Compound & Space group & Case & Method & Remark & Result & measured \\
\hline
MgMoO$_{4}$ & P4/nbm, no. 125 & - & WC & - & mean atomic volume 10.7 Å³ per atom & MgMoO4 (C2/m): volume = 13.23 Å³/atom (293 K, diffraction) \\
SrCo$_{2}$Ga$_{2}$ & P4/nmm, no. 129 & - & HSE06 & - & density of states within about 0.2 eV of the Fermi energy 0.464 states/eV per atom & - \\
Hf$_{2}$MnFeIr$_{2}$Al$_{2}$ & P$\bar{4}$m2, no. 115 & - & PBEsol & - & cell parameter a 4.342 Å; unit-cell parameter c 6.128 Å & - \\
Nb2Mn3Al & P63/mmc & - & rev-vdW-DF2 & doubtful: it includes the strain energy of another functional's geometry & heat of formation -0.22 eV atom⁻¹ & - \\
PdNi$_{3}$ (11$\bar{2}$0) surface & R$\bar{3}$m, no. 166 & film thickness 6.4 Å & LDA & - & WF 4.60 eV & - \\
PdCu19 & P4/mmm & - & r²SCAN & - & heat of formation -0.02 eV atom⁻¹ & - \\
MgSc$_{2}$Al$_{9}$ & P4/mmm, no. 123 & W-on-Sc substitution (WSc), 1 out of 8 & SOGGA11 & doubtful: it includes the strain energy of another functional's geometry & substitution energy E$_{sub}$ 2.08 eV & - \\
Sc2Fe3Ir & R-3m & neutral Fe-on-Sc antisite, 24-atom cell & HISS & - & density of states within about 0.4 eV of the Fermi energy 0.275 states/eV per atom; DOS spin polarization near E$_{F}$ -0.62 %; total spin moment m$_{s}$ of the cell 33.66 μB; max. atomic spin moment m$_{s}$ 3.411 μB & - \\
Cu$_{10}$In$_{5}$B$_{5}$Se$_{18}$Br$_{2}$ & P1, no. 1 & pair in the close arrangement & r²SCAN & - & cell parameter a 10.20 Å; unit cell dimension b 10.47 Å; unit-cell parameter c 10.31 Å; shortest Br···Br pair distance d$_{min}$ 3.438 Å & - \\
Cr$_{4}$N & Fdd2, no. 43 & - & r²SCAN & - & density of states within about 0.2 eV of the Fermi energy 0.957 states/eV per atom & - \\
LiCrBr$_{4}$ & P2/m, no. 10 & 2D form, 3 layers thick & rVV10 & - & electron affinity χ 5.41 eV & - \\
LiNbOsSn & F$\bar{4}$3m, no. 216 & - & PET-MAD-S 1.6 (machine-learned potential) & - & mean atomic volume 16.0 Å³ per atom & - \\
Mg$_{3}$Y$_{3}$Ir$_{2}$Au & P$\bar{6}$2m, no. 189 & - & PBEsol & - & mean atomic volume 20.6 Å³ per atom & - \\
Fe$_{2}$Ge (101) surface & I4/mmm, no. 139 & film thickness 11.3 Å & HSE06 & - & WF 3.56 eV & - \\
Ir$_{4}$CuAl$_{5}$ (110) surface & P4/mmm, no. 123 & film thickness 8.4 Å & HSE06 & - & theoretical energy band gap 0.00 eV & - \\
Zr$_{2}$Fe$_{3}$Rh & P6$_{3}$/mmc, no. 194 & neutral antisite Zr on the Fe sublattice (ZrFe), 36 atoms/cell & r²SCAN & doubtful & density of states within about 0.4 eV of the Fermi energy 0.790 states/eV per atom; DOS spin polarization near E$_{F}$ 0.84 %; total spin moment m$_{s}$ of the cell 1.776 μB; max. atomic spin moment m$_{s}$ 2.652 μB & - \\
Ta$_{4}$CoAl & P4/mcc, no. 124 & - & r2SCAN+rVV10 & - & density of states within about 0.4 eV of the Fermi energy 0.777 states/eV per atom & - \\
VIr6Rh & P4/mmm & Mn substituting for Ir (next to 8 Ir and 4 Rh), 1 in 24 & r²SCAN & - & density of states within about 0.4 eV of the Fermi energy 0.858 states/eV per atom; DOS spin polarization near E$_{F}$ 1.64 %; total spin moment m$_{s}$ of the cell 3.931 μB; max. atomic spin moment m$_{s}$ 3.717 μB & - \\
BiNbO4 & P-1 & Gd substituting for Bi (6-fold site), 1 in 4 & r²SCAN & doubtful: it includes the strain energy of another functional's geometry & substitution energy E$_{sub}$ -6.28 eV & - \\
In3Ga3Se4Te2 & Cm & sheet, 1 layer & r2SCAN+D4 & - & theoretical min. direct gap 1.679 eV & - \\
NbCo$_{2}$Te$_{3}$ & P2$_{1}$/m, no. 11 & 2D form, layer count 1 & rVV10 & doubtful: differences from other cells or methods may come from unequal k-meshes, smearings or other settings & DOS spin polarization near E$_{F}$ -41.90 % & - \\
Ti$_{6}$PdBi & Pm$\bar{3}$, no. 200 & neutral Ti vacancy (VTi), 32-site supercell, all Δμ = 0 relative to the elemental phases & PET-MAD-S 1.6 (machine-learned potential) & - & formation energy 1.99 eV & - \\
YTaO$_{4}$ (110) surface & I4$_{1}$md, no. 109 & film thickness 12.2 Å & PBEsol & - & VBM depth below vacuum 7.11 eV & - \\
La$_{2}$Ni$_{4}$AgP$_{3}$ & P$\bar{4}$m2, no. 115 & neutral Ni vacancy (VNi) (site 1 of 3), 30-site supercell, all Δμ = 0 relative to the elemental phases & r²SCAN & doubtful: it includes the strain energy of another functional's geometry & formation energy 0.53 eV & - \\
CsScMnBr$_{6}$ & P312, no. 149 & - & PBEsol+DMFT & - & highest long-lived on-site d-electron moment in the paramagnetic (PM) phase 4.874 μB; largest unscreened (instantaneous) d-shell local moment 4.887 μB & - \\
Sc$_{5}$Hf$_{3}$N$_{8}$ & R$\bar{3}$m, no. 166 & C-on-N substitution (CN) (next to 2 Hf and 4 Sc), 1 out of 16 & r²SCAN & - & cell parameter a 6.386 Å; unit-cell parameter c 15.64 Å; mean dopant–neighbour distance over the 6 closest atoms 2.251 Å; change in cell volume per atom 0.702 % & - \\
TiCuSb & I4/mmm, no. 139 & neutral Ti vacancy (VTi), 30-site supercell, all Δμ = 0 relative to the elemental phases & SevenNet-l3i5 (machine-learned potential) & - & formation energy 0.36 eV & - \\
NiAuSn6 & C2/m & (110) surface, 9.9 Å film & r²SCAN & - & theoretical energy band gap 0.00 eV & - \\
LaAg2O4 & I41/a & neutral O interstitial, 28-atom cell, from the pure elements & r2SCAN+D3(BJ) & - & formation energy 3.65 eV & - \\
In$_{2}$Ga$_{3}$AsSb$_{4}$ & Imm2, no. 44 & - & HSE06 & - & theoretical min. direct gap 0.342 eV & - \\
ScCo$_{4}$Al$_{8}$ & Immm, no. 71 & Hg-on-Al substitution (HgAl) (next to 5 Al, 4 Co and 1 Sc), 1 out of 16 & r²SCAN & - & substitution energy E$_{sub}$ 1.47 eV & - \\
Sr2CoWO6 & I4/m & - & PBEsol & not the ground state & magnetization M 0.30 μB/atom & - \\